DFT results

When a neutral missing C atom (VC) (next to 3 Nb and 3 Ta) in ordered Ta0.5Nb0.5C (R-3m) (32-atom cell, from the pure elements) is calculated with DFT (PBE), the E_f is 0.40 eV.
When Cl incorporated on the S sublattice (ClS) (site 1 of 2) in ordered MoS0.5Se1.25Te0.25 (P3m1) (1 in 6) is calculated with r2SCAN+D3(BJ) (remark: doubtful), the calculated largest gap near EF is 0.432 eV.
We ran PET-OMat-S (machine-learned potential) on MnFe2Co3P3 (Amm2) and found that its Voigt–Reuss–Hill shear modulus is 98.49 GPa, its modulus of elasticity (Hill average) is 253.7 GPa, its maximum zone-centre vibrational frequency of the computational cell is 434.6 cm⁻¹, its excess enthalpy over a mechanical mixture of P-62m MnCoP and P-62m FeCoP is 1.952 meV per atom, its νH is 0.288 and its longitudinal sound velocity vl (polycrystalline) is 6.731 km/s.
When Ti2TaHfGe4Si4 (C222) is calculated with DFT (PBEsol), the volume per atom is 15.2 Å3/atom.
When the ordered MgS0.5Te0.5 (11-20) surface (P3m1) (8.6 Å film) is calculated with DFT (PBEsol), the CBM depth below vacuum is 3.30 eV.
We ran GFN1-xTB (tight binding) on Si7Ge (P-43m) and found that its bulk elastic modulus is 82 GPa.
When the (10-11) surface of In (R-3m) (5.8 Å film) is calculated with r2SCAN+D3(BJ), the electron work function is 4.07 eV. When In (I4/mmm) is measured, the work function is 4.12 eV.
We ran DFT (PBEsol) on C incorporated on the B sublattice (CB) (site 2 of 3) in MoB2 (P63/mmc) (12.5% C) and found that its mean density of states in a window of roughly ±0.4 eV centred on EF is 0.389 states/eV per atom.
When hexagonal NiTe is calculated with r2SCAN meta-GGA, the volume per atom is 18.3 Å3/atom. When it is measured, the volume is 18.45 Å³/atom (diffraction).
We ran r2SCAN meta-GGA on the (111) surface of α-Sn (Fd-3m) (15.1 Å film, hydrogen-capped) and found that its CBM depth below vacuum is 4.45 eV.
When the ordered Ga0.5Al0.5As0.5P0.5 (010) surface (Cm) (11.8 Å film) is calculated with HSE06@PBE, the IP is 5.72 eV.
We ran rSCAN on B incorporated on the C sublattice (BC) in zinc-blende SnC (25% B) (remark: doubtful) and found that its net spin magnetization integrated over the cell is 0.312 μB and its maximum local spin moment is 0.029 μB.
We ran r2SCAN meta-GGA on a neutral missing N atom (VN) (site 1 of 2) in Hf4CN3 (R-3m) (32-atom cell) and found that its average outward displacement of the defect's nearest neighbors is 0.027 Å and its maximum host-atom displacement is 0.038 Å.
We ran DFT-LDA on As substituting for S (next to 3 Mo) in MoVS4 (P-6m2) (25% As) and found that its mean density of states in a window of roughly ±0.4 eV centred on EF is 0.703 states/eV per atom.
When a two-dimensional crystal of α-GaGeTe (1 layer) is calculated with DFT-LDA, the CBM depth below vacuum is 4.47 eV.
When the HfTa2Si6 (001) surface (C222) (13.3 Å film) is calculated with DFT (PBEsol), the mean density of states in a window of roughly ±0.2 eV centred on EF is 0.441 states/eV per atom.
When a neutral Zn vacancy in ScZnInO4 (R3m) (28-atom cell) is calculated with r2SCAN meta-GGA, the calculated largest gap near EF is 1.900 eV and the calculated HOMO-LUMO energy gap ΔEHL is 0.651 eV.
We ran DFT (PBE) on C incorporated on the N sublattice (CN) in ordered Ti3Al0.25In0.75N (Im-3m) (12.5% C) and found that its cell length a is 8.377 Å, its average bond length at the dopant site (6 nearest neighbors) is 2.108 Å and its ΔV_atom/V_atom is 0.388 %.
We ran DFT (PBEsol) on the (100) surface of NaAlSi (P4/nmm) (4.1 Å film) and found that its surface energy σ is 0.70 J/m2.
When Zn incorporated on the Al sublattice (ZnAl) (site 1 of 5) in Al5Ga2As5Sb2 (Cm) (1 in 15) is calculated with PET-OMat-S (machine-learned potential), the energy of substitution is 0.44 eV.
When ZnTh2 (I4/mcm) is calculated with PET-MAD-S 1.6 (machine-learned potential), the bulk elastic modulus is 66 GPa.
We ran DFT (PBE) on CuAl (P4/mmm) (under +1.5% of biaxial strain in the (001) plane) and found that its mean density of states in a window of roughly ±0.4 eV centred on EF is 0.310 states/eV per atom.
We ran HSE06@PBE on the CuPt-ordered GaP0.5As0.5 (11-20) surface (R3m) (4.0 Å film) and found that its CBM depth below vacuum is 3.39 eV.
We ran DFT (PBE) on La substituting for Mg (site 2 of 2) in MgZn3O4 (Cm) (1 in 4) and found that its cell length a is 22.05 Å, its b lattice parameter is 3.367 Å, its c is 5.764 Å, its average bond length at the dopant site (4 nearest neighbors) is 2.258 Å and its ΔV_atom/V_atom is 5.189 %.